Benchmark for BaFe2P2O8 (R-3)

Lattice constant a
- calculated, r²SCAN: 4.845 Å
- expt.: 4.873 Å (293 K)

Lattice constant c
- calculated, r²SCAN: 23.48 Å
- expt.: 23.368 Å (293 K)
- expt.: 23.36 Å (powder XRD)

Band gap
- calculated, r2SCAN+U: 2.71 eV
- calculated, GAM: 0.00 eV
- calculated, DFT-LDA: 0.00 eV
- calculated, GGA-PBEsol: 0.00 eV
- calculated, r²SCAN: 0.00 eV
- expt.: 1.5 eV (optical gap, optical spectroscopy)